Computed values

## RbCsMgCl4 (I4mm)
DD-r2SCANH results
theoretical band gap: 8.39 eV

## strontium telluride (P6₃/mmc, hexagonal)
r2SCAN meta-GGA results
theoretical band gap: 2.30 eV
measured: SrTe (Fm-3m): smallest direct gap 3.6 eV (optical spectroscopy)